Calculated properties

## LaS3Sc2 (P-3m1)
PBEsol results
formation energy: -2.07 eV per atom

## TaFe2In (Fm-3m)
HSE06 results
volume: 13.9 Å³ per atom

## zinc silicon nitride (I-42d), +2% biaxial strain parallel to (110), zero out-of-plane strain
PET-OMat-S (machine-learned potential) results
energy relative to the unstrained cell: 11.59 meV/atom
mean in-plane stress, positive in tension: 8.435 GPa

## AgI4Sc (I-4), pressure: 3 GPa
HSE06 results
theoretical band gap: 3.35 eV

## B4InSc3 (Pmmm)
HSE06 results
remark: without LO-TO splitting
highest zone-center phonon: 811 cm⁻¹

## NiRhVW (Pmmm), at the lattice parameters of VWRhPt
r2SCAN results
density of states within about 0.2 eV of the Fermi level: 0.708 states/eV per atom
mean Fermi velocity: 4.166 10⁵ m/s
largest spin moment on one atom: 0.054 μB

## PdTa2 (I4/mmm)
r2SCAN results
lowest optical phonon at the zone centre (negative if imaginary): 94.89 cm⁻¹

## PtTe2 (P-3m1), -0.5% uniaxial strain along [11-20]
r2SCAN results
volume: 26.1 Å³ per atom
measured: unstrained PtTe2 (P-3m1): volume 24.43 Å³/atom (diffraction)

## Be3SeTe5Zn3 (P3m1)
PBEsol results
remark: doubtful
mean electronic relative permittivity: 7.915
mean lattice thermal conductivity at 300 K: 14.14 W/(m K)
lattice thermal conductivity across the c axis at 300 K: 16.80 W/(m K)
lattice thermal conductivity along the c axis at 300 K: 8.827 W/(m K)
mean lattice thermal conductivity at 300 K with a single isotope of each element: 15.21 W/(m K)
long-wavelength refractive index (mean over directions): 2.813

## Al2Cu2OS3 (Pm)
HSE06 results
theoretical band gap: 1.78 eV

## Hf2Se4TaTe2 (C2/m)
rVV10 results
volume: 26.9 Å³ per atom

## OF2 (I41/amd), at 1 GPa
rVV10 results
lowest optical phonon at the zone centre (negative if imaginary): 28.53 cm⁻¹

## BeHg3S3Te (R3m), [1-100] axis strained by -2.4%, remaining dimensions unchanged
HSE06 results
theoretical smallest direct gap: 1.266 eV
energy relative to the unstrained cell: 3.707 meV/atom
uniaxial stress, positive in tension: -2.035 GPa

## HgO (R3m)
MACE-MPA-0 (machine-learned potential) results
remark: doubtful: it relaxed to a cell whose proportions differ from the given one's by over 8%
formation energy: -0.32 eV per atom
measured: HgO (montroydite, Pnma): formation enthalpy -21.71 kcal/mol (red form)

## BaCaO6Pd2 (Amm2)
SevenNet-l3i5+D3(BJ) (machine-learned potential) results
remark: without LO-TO splitting
highest zone-center phonon: 577 cm⁻¹

## CuGa3Sc2 (Pmm2)
HSE06 results
volume: 17.3 Å³ per atom